Simulation summary

We ran DFT (PBEsol) on Ga2SbAs (F-43m) and found that its cell volume per atom is 26 Å^3/atom.

When AsIn2Sb (P-4m2, No. 115) (P = 2 GPa) is calculated with DFT (PBE), the cell volume per atom is 32 Å^3/atom.

When C2WZr (P-6m2, No. 187) (+1.2% (0001) biaxial strain) is calculated with rev-vdW-DF2, the cell volume per atom is 12 Å^3/atom.

We ran PET-OMAD-S (machine-learned potential) on GeSn (P63mc, No. 186) and found that its cell volume per atom is 28 Å^3/atom.

When Ga3InSe4 (P3m1, No. 156) is calculated with revPBE+D3(BJ), the cell volume per atom is 26 Å^3/atom.

When HfMgS3 (P4mm, No. 99) is calculated with PET-OMAD-S+D3(BJ) (machine-learned potential), the cell volume per atom is 24 Å^3/atom.

When AlIn3P4 (P-43m, No. 215) is calculated with DFT (PBEsol), the cell volume per atom is 24 Å^3/atom.

When Al2Mg (P-3m1, No. 164) is calculated with DFT-LDA, the cell volume per atom is 18 Å^3/atom.

When CdS2Zn (P3m1, No. 156) is calculated with PET-OMAD-S+D3(BJ) (machine-learned potential), the cell volume per atom is 21 Å^3/atom.

We ran PET-OMAD-S (machine-learned potential) on C6MoTa4W (P3m1, No. 156) and found that its cell volume per atom is 11 Å^3/atom.

When Sb4SeTe5 (P1, No. 1) is calculated with SevenNet-0+D3(BJ) (machine-learned potential), the cell volume per atom is 31 Å^3/atom.

We ran DFT (r2SCAN) on Si4Ti3Zr (Pmc21, No. 26) (Pmc21 configuration, 40% heteroatomic pairs) and found that its cell volume per atom is 16 Å^3/atom.

When In2NS (R-3m) is calculated with DFT (PBE), the cell volume per atom is 17 Å^3/atom.

When 4H-carborundum (P63mc, No. 186) (P = 15 GPa) is calculated with DFT (PBE), the cell volume per atom is 10 Å^3/atom. In the lab, SiC (R3m) at ambient pressure shows a volume of 10.35 Å³/atom (diffraction).

When Cd3SeTe2 (C2) (+3% biaxial strain in the (001) plane) is calculated with bond-order (force field) (remark: doubtful: it relaxed to a cell whose proportions differ from the given one's by over 8%), the cell volume per atom is 29 Å^3/atom.

When LiMoTa2 (Fm-3m, No. 225) is calculated with DFT (PBEsol), the cell volume per atom is 16 Å^3/atom.

When Al4As5Ga4P3 (Pm, No. 6) is calculated with PET-OMat-S (machine-learned potential), the cell volume per atom is 23 Å^3/atom.

When B20 GeRu (P213, No. 198) is calculated with SevenNet-0 (machine-learned potential), the cell volume per atom is 15 Å^3/atom.

We ran BLYP on N6Nb5Ta (R32, No. 155) (P = 3 GPa) and found that its cell volume per atom is 11 Å^3/atom.

We ran DFT (PBEsol) on O4TiW (Cmmm, No. 65) (+2% (010) biaxial strain) and found that its cell volume per atom is 11 Å^3/atom.

When CMoTi (R3m, No. 160) is calculated with WC, the cell volume per atom is 12 Å^3/atom.

We ran DFT-LDA on Rb2AgSbCl6 (Fm-3m) (+1.2% biaxial strain in the (111) plane) and found that its cell volume per atom is 28 Å^3/atom.

We ran SevenNet-l3i5+D3(BJ) (machine-learned potential) on LuTaO4 (P-4m2) and found that its cell volume per atom is 11 Å^3/atom. As measured, LuTaO4 (P2/c) has a volume of 11.92 Å³/atom (diffraction).

When tetragonal BaO2 (I4/mmm) (+2% uniaxial strain along [100]) is calculated with WC, the cell volume per atom is 16 Å^3/atom. As measured, unstrained BaO2 (I4/mmm) has a volume of 16.33 Å³/atom (diffraction).